How well do first-principles methods describe C8H8ClNO6 (P-1)?

Volume. Calculations give 10.07 Å³/atom with HSE06+D3, 9.67 Å³/atom with r2SCAN+rVV10, 9.932 Å³/atom with PET-MAD-S 1.6+D3(BJ) (machine-learned potential), 9.928 Å³/atom with rVV10 and 9.82 Å³/atom with r2SCAN+D3(BJ). Measurements give 10.37 Å³/atom (223 K, diffraction).